First-principles data

## HfNI, two-dimensional crystal
PBE results
ionization energy: 5.1 eV

## Ti in Im-3m
PBE results
mean atomic volume: 17 A^3/atom
observed: volume 17.68 Å³/atom (298 K, diffraction)

## CrTi₂CN₂ in P3̄m1
PBEsol results
net magnetization: 0.4 Bohr magnetons per atom

## Ga₂ZnS₄ in P1
PET-MAD-S 1.6 (machine-learned potential) results
mean atomic volume: 21 A^3/atom

## Cu₅In₃O₄ in Cm, pressurized to 2.5 GPa
PBE+D3(BJ) results
remark: doubtful
density of electronic states g(E) within roughly 0.4 eV on either side of the Fermi level: 0.197 states/eV per atom

## ordered Sc₀.₈Al₀.₂N in R3̄m, +2.4% (0001) biaxial strain, out-of-plane dimension fixed
PET-OMAD-S (machine-learned potential) results
elastic strain energy: 18.54 meV per atom
direction-averaged in-plane stress σip (positive for tension): 11.21 GPa

## BaSO₄ in Cmcm
SevenNet-0 (machine-learned potential) results
remark: without LO-TO splitting
highest phonon wavenumber at q = 0 (without LO–TO splitting): 1038 cm-1
observed: BaSO4 (Pnma): highest zone-centre phonon 1166 cm⁻¹ (295 K, Raman spectroscopy)

## GaAlO₃ in R3c, biaxially strained by +3.6% in the (0001) plane
LDA results
static relative permittivity: 14

## PdZnP4 in Pc
PBEsol results
ΔHf: -0.3 eV atom⁻¹

## GaSe in C2/m
r²SCAN+D3(BJ) results
effective mass of electrons: 0.30 m_e
observed: GaSe (phase not stated): electron mass 0.17 m_e (in the basal plane, direct-gap conduction band minimum)

## Zr3AlC2 MAX phase in P63/mmc
PBE results
ΔHf: -0.8 eV atom⁻¹

## Pt₃IrSi₄ in Pm
SCAN results
remark: doubtful: it includes the strain energy of another functional's geometry
ΔHf: -0.8 eV atom⁻¹

## InGa4YN6 in Cm
PBEsol results
volumetric mass density: 6.052 g cm⁻³
average nearest-neighbor distance ⟨dNN⟩: 1.981 angstrom
unit cell dimension a: 12.18 angstrom
lattice parameter b: 3.328 angstrom
unit-cell parameter c: 7.892 angstrom
β (conventional cell): 103.5 °

## Cu₇InO₄ in C2/m
PBEsol results
mean atomic volume: 14 A^3/atom

## B3 ZnO, [001]–[110] shear strain: +5.4%
PBEsol results
hole conductivity effective mass (directional harmonic mean): 0.353 m_e
elastic strain energy: 6.885 meV per atom
stress in shear: 3.469 GPa
observed: unstrained ZnO (wurtzite, P63mc): hole mass 0.59 m_e

## Sc₂YLaO₆ in Pm, pressurized to 1.5 GPa
SCAN results
calculated minimum vertical band gap: 3.924 eV

## wurtzite AlSb
MACE-MPA-0 (machine-learned potential) results
elastic modulus C44: 22.46 GPa

## SnZnGe₂O₇ in C2
vdW-DF-C09 results
wavenumber of the lowest-lying optical phonon at the Brillouin zone centre (negative if imaginary): -57.92 cm-1

## Ga₄Pt₉Cr₃ in P4/mmm
PBE results
net magnetization: 0.2 Bohr magnetons per atom

## YSc2GaN4 in R3m
PBEsol results
hole conductivity effective mass (directional harmonic mean): 0.651 m_e

## α-quartz GeO2 in P3221
PBEsol results
calculated E_gap: 3.2 eV
observed: band gap 6.6 eV (hexagonal, quartz type)

## MgGeN₂ in P3m1
PBEsol results
remark: doubtful
shortest N–neighbor distance in the first coordination shell: 1.774 angstrom

## Sn in P6₃/mmc, biaxially strained by +1.6% in the (112̄0) plane
PBEsol results
unit cell dimension a: 4.663 angstrom
unit-cell parameter c: 15.34 angstrom
volumetric mass density: 5.535 g cm⁻³
average nearest-neighbor distance ⟨dNN⟩: 2.842 angstrom
shortest Sn–neighbor distance in the first coordination shell: 2.842 angstrom
distance from Sn to its farthest first-shell neighbor: 2.875 angstrom
observed: unstrained Sn (white tin (β, body-centred tetragonal), I41/amd): density 7.3 g/cm³

## Ge₃Cl₈ in P2₁/c, +0.8% [010] uniaxial strain
rev-vdW-DF2 results
elastic strain energy: 0.170 meV per atom
σ (uniaxial, tension positive): 0.278 GPa

## ordered W₀.₂₅Mo₀.₇₅S₁.₅Se₀.₅ in Cm, biaxially strained by +4.5% in the (100) plane
r²SCAN+D3(BJ) results
distance from W to its farthest first-shell neighbor: 2.556 angstrom
strain perpendicular to the (100) plane: -1.672 %

## MoC in P6₃/mmc, using the MoN cell parameters
LDA results
density of electronic states g(E) within roughly 0.2 eV on either side of the Fermi level: 0.334 states/eV per atom

## TiSrSi₂ in Pmc2₁
PBE results
K0: 57 GPa

## ordered PtSe₀.₂₅S₁.₇₅, two-dimensional crystal
HSE06@PBE results
remark: doubtful
ionization energy: 6.9 eV

## H₂TaSbS₆ in R3
PBE+D3(BJ) results
density of electronic states g(E) within roughly 0.2 eV on either side of the Fermi level: 0.245 states/eV per atom

## Sn₄CuAu₃ in P2/m, biaxially strained by -0.8% in the (010) plane
PBE+D3 results
calculated E_gap: 0.0 eV

## AlGa₂ScO₆ in R3
MACE-MPA-0 (machine-learned potential) results
mean atomic volume: 10 A^3/atom

## PbSi₄C₃Ge₂ in R3m, pressurized to 8 GPa
LAK results
density of electronic states g(E) within roughly 0.2 eV on either side of the Fermi level: 0.090 states/eV per atom